Calculated properties

| formula | space group | case | theory | remark | calculated band gap [eV] | measured |
|---|---|---|---|---|---|---|
| Al2S2Se | I4_1md, tetragonal | - | r2SCAN+D3(BJ) | - | 3.4 | - |
| ZrSn2Se6 | P-31m, trigonal | 2D sheet, 2-layer stack | SOGGA | - | 0.3 | - |
| dhcp FeH | P63/mmc | (11-20) surface, 5.2 Å film | HISS | - | 0.0 | - |
| Sc2CoGa | - | (110) film, about 9 Å thick | HSE06 | not the ground state | 0.0 | - |
| SrH2PbO2Br2 | Cm, monoclinic | (010) surface, film 10.1 angstroms in thickness | HSE06 | - | 4.3 | - |
| MnSe2O5 | C2/c | (001) surface, 10.2 Å film | HSE06 | - | 3.8 | - |
| Mg2Pd2Ga3 | C2/m, monoclinic | (001) surface, film 18.6 angstroms in thickness | HSE06 | - | 0.0 | - |
| FeTa2S6 | C2/m | - | SCAN+rVV10 | - | 0.0 | - |
| K2Mg2Si2O7 | P-31m | (10-10) surface, 13.2 Å film | LDA | - | 3.7 | - |
| MoTe2 | P-6m2, hexagonal | 2D sheet, 4-layer stack | HSE06 | - | 1.5 | MoTe2 (phase not stated): optical gap 1.1 eV (monolayer, direct gap) |
| K2NaCrH6 | Fm-3m, cubic | (110) surface, film 5.7 angstroms in thickness | GAM | - | 2.0 | - |
| Li2Ba2ThS5 | C2/m | (100) surface, 12.0 Å film | HSE06 | - | 2.9 | - |
| Ta3Pt4 | I4/mmm, tetragonal | (110) surface, film 9.5 angstroms in thickness | PBEsol | - | 0.0 | - |
| ordered ZrSe1.5Te0.5 | Cc, monoclinic | 2D sheet, 1-layer slab | HISS+SOC | - | 0.8 | - |
| ordered PdIn0.5Al0.5 | P4/mmm, tetragonal | (110) surface, film 8.6 angstroms in thickness | HSE06 | - | 0.0 | - |
| V5InBC | Imm2, orthorhombic | - | HSE06 | - | 0.0 | - |
| Hf6In5Sb | Cmmm, orthorhombic | - | HSE06 | - | 0.0 | - |
| La6AgIn5 | Cmmm, orthorhombic | (100) surface, film 8.2 angstroms in thickness | PBEsol | - | 0.0 | - |
| Pd2Au8Al | C2/m | - | HSE06 | - | 0.0 | - |
| TiV5CrMo | Immm, orthorhombic | - | HSE06 | - | 0.0 | - |
| BaNiCu2 | R-3m | - | HSE06 | - | 0.0 | - |
| RuRhAl2 | Fm-3m, cubic | (110) surface, film 6.3 angstroms in thickness | HSEsol | - | 0.0 | - |
| YMn3Al3GaO12 | R-3, rhombohedral | - | HSE06 | not the ground state | 4.4 | - |
| MgSc4Ag5 | P4/mmm, tetragonal | (110) surface, film 9.4 angstroms in thickness | HSE06 | - | 0.0 | - |
| Pt3Cu4Pb | P-1, triclinic | - | PBEsol | - | 0.0 | - |
| Li4CuNBr2 | Immm, orthorhombic | (100) surface, film 7.3 angstroms in thickness | HSE06 | - | 1.8 | - |
| Ni2HfGe2 | P4/nmm, tetragonal | (100) surface, film 3.8 angstroms in thickness | r2SCAN+rVV10 | - | 0.0 | - |
| Na2YScSe4 | P2/m | - | HSE06 | - | 2.4 | - |
| TlCrOsO6 | P312, trigonal | (11-20) surface, film 7.6 angstroms in thickness | HSE06 | - | 0.9 | - |
| WMoS4 | Cmm2 | sheet, 3 layers | HSE06+D3(BJ) | - | 1.7 | WMoS4 (alloy, P63/mmc): band gap 2.2 eV (1 layer, 300 K, scanning tunnelling spectroscopy) |
| KScSe2 | R-3m, rhombohedral | (11-20) surface, film 7.9 angstroms in thickness | r2SCAN | - | 2.2 | - |
| Ti2AgCu3 | P3m1, trigonal | (11-20) surface, film 6.7 angstroms in thickness | HSE06 | - | 0.0 | - |